{"compound": "BaPdP", "space_group": "P2_13", "system": "B_P defect, 1 in 16", "method": "vdW-DF-C09", "remark": "doubtful: it includes the strain energy of another functional's geometry", "substitutional energy [eV]": 2.2}
{"compound": "Ba2ZrSnO6", "space_group": "Fm-3m", "method": "hybrid DFT (HSE06)", "calculated Eg [eV]": 5.9, "experimental value": "BaZr0.5Sn0.5O3 (alloy, Pm-3m): band gap 4.2 eV (UV-vis diffuse reflectance at room temperature)"}
{"compound": "CsRb3Li2Sb2", "space_group": "Pm", "method": "hybrid DFT (HSE06)", "median photon energy hν for optical transitions [eV]": 3.330}
{"compound": "Pd3NiS4", "space_group": "P4_2/m", "method": "MACE-MPA-0 (machine-learned potential)", "formation enthalpy [eV per atom]": -0.4}
{"compound": "Zr6TiC7", "space_group": "C2/m", "method": "r²SCAN+SOC", "mean density of states in a window of roughly ±0.4 eV centred on EF [states/eV per atom]": 0.143}
{"compound": "Sc3PdGa5", "space_group": "P31m", "method": "hybrid DFT (HSE06)", "mean density of states in a window of roughly ±0.4 eV centred on EF [states/eV per atom]": 0.208}
{"compound": "MgZn3O4", "space_group": "C2/m", "system": "Ni_Zn defect (site 2 of 2), 8.33% Ni", "method": "DFT (r2SCAN)", "net spin magnetic moment per cell [μ_B]": 2, "highest spin moment of any atom [μ_B]": 1.677}
{"compound": "K3NbSe2Te2", "space_group": "Fmm2", "system": "(110)-oriented surface, 12.1 Å film", "method": "hybrid DFT (HSE06)", "surface energy σ [J m⁻²]": 0.2}
{"compound": "scandium oxide chloride (ScOCl)", "space_group": "Pmmn", "system": "2D sheet, 2 layers", "method": "HISS", "remark": "doubtful", "reciprocal of the direction-averaged inverse hole effective mass [mₑ]": 1.708}
{"compound": "digallium pentatelluride (Ga2Te5)", "space_group": "C2/m", "method": "r²SCAN+D3(BJ)", "bulk modulus K [GPa]": 22}
{"compound": "Ti2V2C3N", "space_group": "R-3m", "method": "DFT (PBEsol)", "atomic volume [Å³/atom]": 9}
{"compound": "Ag2In2Sn", "space_group": "P4/mbm", "system": "(100) surface, 4.1 Å film", "method": "hybrid DFT (HSE06)", "remark": "doubtful: it includes the strain energy of another functional's geometry", "surface energy σ [J m⁻²]": 0.6}
{"compound": "KCuH2", "space_group": "I-42d", "system": "neutral V_K defect, 32-atom cell", "method": "hybrid DFT (HSE06)", "calculated maximum gap around the Fermi energy [eV]": 3.472, "calculated highest occupied to lowest unoccupied eigenvalue gap [eV]": 0.000}
{"compound": "Cu3FeSe4", "space_group": "P-43m", "system": "neutral Fe vacancy, 32-atom cell", "method": "PBEsol+DMFT", "maximum long-time d-shell magnetic moment in the paramagnetic phase [μ_B]": 2.438, "largest instantaneous d-shell moment m_inst [μ_B]": 2.755}
{"compound": "tetragonal lead(II) titanate", "system": "Ru_Pb defect, 1 in 8", "method": "hybrid DFT (HSE06)", "remark": "doubtful: it includes the strain energy of another functional's geometry", "substitutional energy [eV]": 2.4}
{"compound": "V4ZnC2S", "space_group": "P-6m2", "system": "(11-20) surface, 6.0 Å film", "method": "DFT (PBEsol)", "mean density of states in a window of roughly ±0.2 eV centred on EF [states/eV per atom]": 0.895}
{"compound": "LaYAu4", "space_group": "P4/mmm", "system": "(110)-oriented surface, 10.6 Å film", "method": "hybrid DFT (HSE06)", "electron work function [eV]": 3.3}
{"compound": "TaMo3Se7Te", "space_group": "P3m1", "system": "neutral V_Mo defect (site 1 of 3), 36-atom cell, from the pure elements", "method": "PET-OMAD-S (machine-learned potential)", "remark": "doubtful: it includes the strain energy of another functional's geometry", "formation enthalpy [eV]": 3.5}
{"compound": "MgLaPd2Zn", "space_group": "I-4m2", "system": "(100) surface, 6.0 Å film", "method": "r²SCAN+SOC", "mean density of states in a window of roughly ±0.2 eV centred on EF [states/eV per atom]": 0.368}
{"compound": "MgTi4InN2", "space_group": "P-6m2", "system": "(11-20)-oriented surface, 6.1 Å film", "method": "SevenNet-0 (machine-learned potential)", "surface energy σ [J m⁻²]": 1.6}
{"compound": "TaW6Mo", "space_group": "P4/mmm", "system": "neutral Mo_W defect (site 3 of 3), 32-atom cell", "method": "DFT (r2SCAN)", "mean density of states in a window of roughly ±0.4 eV centred on EF [states/eV per atom]": 0.388}
{"compound": "ZrSn3Se8", "space_group": "P2/m", "method": "HSE06+D3(BJ)", "calculated maximum gap around the Fermi energy [eV]": 0.736, "calculated highest occupied to lowest unoccupied eigenvalue gap [eV]": 0.736}
{"compound": "CsRbHOCl", "space_group": "Cm", "system": "neutral V_H defect, 30-atom cell", "method": "DFT (r2SCAN)", "mean radial shift ⟨Δr⟩ of the defect's first neighbours (negative if inward) [angstrom]": 0.242, "largest displacement of a host atom [angstrom]": 0.247}
{"compound": "In3Ga3PSb5", "space_group": "Pm", "system": "Si_Sb defect (site 3 of 5), 20% Si", "method": "DFT (r2SCAN)", "a [angstrom]": 7.613, "b [angstrom]": 4.259, "lattice parameter c [angstrom]": 10.73, "average nearest-neighbor distance at the 4-coordinate dopant site [angstrom]": 2.567, "lattice volume change on a per-atom basis [%]": -4.486}
{"compound": "Cd2Zn3STe4", "space_group": "R3m", "system": "(11-20)-oriented surface, 8.6 Å film", "method": "r²SCAN+rVV10", "electron affinity (EA) [eV]": 3.6}
{"compound": "Pt2Te", "space_group": "P6_3/mmc", "system": "(0001)-oriented surface, 13.0 Å film", "method": "rVV10", "calculated Eg [eV]": 0.0}
{"compound": "ZrTiPd", "space_group": "P4/mmm", "method": "PET-OMAD-S (machine-learned potential)", "single-crystal elastic constant C44 [GPa]": 74.31, "Poisson's ratio from the Hill-averaged bulk and shear moduli": 0.340, "polycrystalline P-wave velocity [km s⁻¹]": 4.970, "transverse sound velocity vt of the polycrystalline aggregate [km s⁻¹]": 2.447, "Debye characteristic temperature from elastic data [K]": 315.2}
{"compound": "MnRu2Sn", "space_group": "Fm-3m", "system": "(110)-oriented surface, 6.5 Å film", "method": "r²SCAN+rVV10", "remark": "not the ground state", "total magnetic moment per atom [μB per atom]": 0.8}
{"compound": "Mg2ZnSSe2", "space_group": "Cmc2_1", "system": "Sb_Se defect, 1 in 16", "method": "hybrid DFT (HSE06)", "calculated maximum gap around the Fermi energy [eV]": 1.494, "calculated highest occupied to lowest unoccupied eigenvalue gap [eV]": 1.172, "net spin magnetic moment per cell [μ_B]": 1, "highest spin moment of any atom [μ_B]": 0.302}
{"compound": "CdZnSSe", "space_group": "P3m1", "system": "neutral V_Se defect (site 1 of 4), 48-atom cell", "method": "PBEsol0", "calculated maximum gap around the Fermi energy [eV]": 2.325, "calculated highest occupied to lowest unoccupied eigenvalue gap [eV]": 2.325, "experimental value": "Cd0.5Zn0.5S0.5Se0.5 (wurtzite, P63mc): band gap 2.43 eV (film, 300 K, optical transmission)"}
{"compound": "germanium disulphide (GeS2)", "space_group": "Fdd2", "system": "Se_Ge defect (site 1 of 2), 1 in 12", "method": "SevenNet-l3i5 (machine-learned potential)", "substitutional energy [eV]": 2.3}
{"compound": "Sc3Pt2Ga3", "space_group": "P-62m", "system": "(10-10)-oriented surface, 6.1 Å film", "method": "optB88-vdW", "electron work function [eV]": 3.8}